* L10 FePt, at 10 GPa: AM05 volume 12.8 Å³ per atom; vs measured: FePt (P4/mmm) at ambient pressure: volume 13.70 Å³/atom (diffraction)
* 3C-Ag, +1.2% uniaxial strain along [110]: SCC-DFTB (tight binding) energy relative to the unstrained cell 0.395 meV/atom, uniaxial stress, positive in tension 0.567 GPa
* tetragonal PtCuAl2 (space group P4/mmm): PBEsol lowest optical phonon at the zone centre (negative if imaginary) 97.64 cm⁻¹
* hexagonal Pd2Na (space group P63/mmc), -2.4% biaxial strain in the (0001) plane: PBE lattice constant a 5.246 Å, lattice constant c 17.85 Å, density 7.365 g/cm³, mean distance to the nearest neighbour 2.780 Å, shortest distance from Pd to its first shell of neighbours 2.603 Å, longest distance from Pd to its first shell of neighbours 2.718 Å
* W3Ti (space group Cmmm): MACE-MPA-0 (machine-learned potential) volume 16.1 Å³ per atom
* cubic K4SnS4 (space group P-43m), -0.75% biaxial strain in the (001) plane: PBEsol+D3(BJ) electron effective mass 0.46 electron masses
* trigonal Ge2SbAsTe5 (space group P3m1): LDA (remark: doubtful: the gap is so narrow that the bands may be crossed or inverted) calculated band gap 0.14 eV
* TaNbN2 (space group P-6), -0.5% biaxial strain in the (0001) plane: MACE-MPA-0 (machine-learned potential) volume 11.3 Å³ per atom
* PdSe (space group F-43m): SevenNet-l3i5 (machine-learned potential) volume 22.8 Å³ per atom; vs measured: PdSe (P42/mbc): volume 19.50 Å³/atom (153 K, diffraction)
* orthorhombic Zr2SiGeO8 (space group Pmmm), -1% biaxial strain in the (010) plane: PET-MAD-S 1.6+D3(BJ) (machine-learned potential) energy relative to the unstrained cell 4.228 meV/atom, mean in-plane stress, positive in tension -6.445 GPa
* rhombohedral MnS (space group R-3m), +1.5% biaxial strain in the (10-10) plane: PBEsol volume 16.2 Å³ per atom; vs measured: unstrained MnS (F-43m): volume 21.95 Å³/atom (diffraction)
* Ga6Al2P7As (space group P3m1), +1.5% biaxial strain in the (0001) plane: GFN1-xTB (tight binding) volume 22.8 Å³ per atom